Simulation summary

## SnCoNa<sub>2</sub>Se<sub>4</sub> [#82]
DFT-HSE06 results
net magnetic moment: 0.00 μB per atom

## Al<sub>3</sub>Cu<sub>2</sub>PtSc<sub>3</sub> [#189]
DFT-HSE06 results
remark: doubtful: it includes the strain energy of another functional's geometry
formation energy: -0.74 eV per atom

## YAgTe<sub>2</sub> [#122]
DFT-HSE06 results
calculated smallest direct gap: 2.711 eV
hole mass (harmonic mean over directions): 1.367 m_e

## Ni<sub>3</sub>Cu<sub>3</sub>Mo<sub>2</sub> [#187]
DFT-PBEsol results
volume: 12.0 Å³ per atom

## WMoAs2Br2 [P3m1, #156], biaxially strained by +1% in the (0001) plane
PET-MAD-S 1.6+D3(BJ) (machine-learned potential) results
volume: 21.0 Å³ per atom

## Sn<sub>3</sub>Np [#123], (100) in-plane biaxial strain of +1.5%
DFT-PBEsol results
lattice constant c: 4.602 Å
density: 10.18 g/cm³
mean distance to the nearest neighbour: 3.224 Å
shortest distance from Np to its first shell of neighbours: 3.224 Å
longest distance from Np to its first shell of neighbours: 3.273 Å
strain normal to the (100) plane: -1.482 %

## InMn<sub>5</sub> [#65], ε_[010] = +2%, uniaxial
PBEsol+DMFT results
largest lasting moment of a d shell in the paramagnet: 3.187 μB
largest instantaneous moment of a d shell: 3.414 μB

## barium nickel trioxide [P63mc, #186], biaxially strained by +1% in the (10-10) plane
DD-PBE0 results
calculated smallest direct gap: 3.007 eV

## lacunar spinel GaNb<sub>4</sub>S<sub>8</sub>
GFN1-xTB (tight binding) results
density of states within about 0.4 eV of the Fermi level: 0.869 states/eV per atom

## UGeSe [#139], ε_[001] = +0.5%, uniaxial
DFT (LDA) results
net magnetic moment: 0.58 μB per atom

## KAu2PSe4 [I222]
DFT-PBEsol results
mean electron effective mass: 0.66 electron masses

## V<sub>2</sub>TaHfO<sub>8</sub> [#12]
DFT-r2SCAN results
mean distance from the V site to its 6 nearest neighbours: 1.983 Å

## Sn<sub>2</sub>PbBaO<sub>6</sub> [#38], (001) in-plane biaxial strain of -1%
DFT-r2SCAN results
calculated band gap: 1.92 eV

## SiBr<sub>4</sub> [#217], 2 GPa
PBEsol+D3(BJ) results
hole mass (harmonic mean over directions): 1.135 m_e

## HfCo2Sn [P42/mmc], spins alternating (100) planes
DFT-r2SCAN results
remark: doubtful
net magnetic moment: 0.00 μB per atom
observed: HfCo2Sn (Heusler, Fm-3m): saturation moment per atom = 0.393 μB

## C7H10Se5 [P1]
DFT-HSE06 results
remark: doubtful: it includes the strain energy of another functional's geometry
formation energy: 0.07 eV per atom

## NiFe<sub>2</sub>Zr<sub>3</sub> [#139]
DFT-HSE06 results
density of states within about 0.4 eV of the Fermi level: 0.600 states/eV per atom
spin polarisation near the Fermi level: -8.78 %
largest spin moment on one atom: 2.762 μB

## PdCsO<sub>6</sub>Br [#149], (11-20) in-plane biaxial strain of +0.75%
PET-OMat-S (machine-learned potential) results
volume: 17.2 Å³ per atom

## AgHF2 [P63/mmc]
HISS results
calculated smallest direct gap: 4.664 eV

## AgRhMg<sub>5</sub> [#123]
DFT-PBEsol results
bulk modulus: 60 GPa

## WAsBi [I4/mmm]
PET-OMat-S (machine-learned potential) results
remark: doubtful: it includes the strain energy of another functional's geometry
formation energy: 0.16 eV per atom

## Ni2PtAl3 [P3m1], +1% biaxial strain in the (10-10) plane, other dimensions held
DFT-PBEsol results
density of states within about 0.2 eV of the Fermi level: 0.512 states/eV per atom
energy relative to the unstrained cell: 2.818 meV/atom
mean in-plane stress, positive in tension: 3.424 GPa

## Ta5MoSi8 [Amm2]
DFT-r2SCAN results
formation energy: -0.34 eV per atom

## Pb<sub>2</sub>NbTaY<sub>2</sub> [#115]
DFT-HSE06 results
formation energy: -0.32 eV per atom

## Sr3LaTa2Fe2O12 [P1], spins ferromagnetic
DFT-r2SCAN results
net magnetic moment: 0.45 μB per atom

## Ir<sub>2</sub>FeHf<sub>3</sub> [#123], (001) in-plane biaxial strain of +1.2%
DFT-r2SCAN results
lattice constant a: 3.263 Å
lattice constant c: 9.591 Å
density: 15.86 g/cm³
mean distance to the nearest neighbour: 2.784 Å
shortest distance from Hf to its first shell of neighbours: 2.766 Å
longest distance from Hf to its first shell of neighbours: 3.271 Å

## Fe2P2O7 [P21/c]
r2SCAN0 results
largest spin moment on one atom: 3.739 μB

## TaMoAsP [Imm2]
PET-OMat-S (machine-learned potential) results
volume: 16.1 Å³ per atom

## Cu2GeS3 [Imm2]
DFT-HSE06 results
remark: doubtful
calculated smallest direct gap: 0.702 eV
observed: Cu2GeS3 (Cc): band gap = 1.65 eV (powder, 295 K, quantum-efficiency edge)

## SnMgCu<sub>2</sub>S<sub>2</sub>Se<sub>2</sub> [#5]
PET-OMAD-S (machine-learned potential) results
remark: without LO-TO splitting
highest zone-center phonon frequency: 342 cm⁻¹

## NiCuNb [#28]
DFT-PBEsol results
elastic Debye temperature: 442.4 K

## Ba2LaSbO6 [Fm-3m]
DFT-HSE06 results
calculated smallest direct gap: 5.901 eV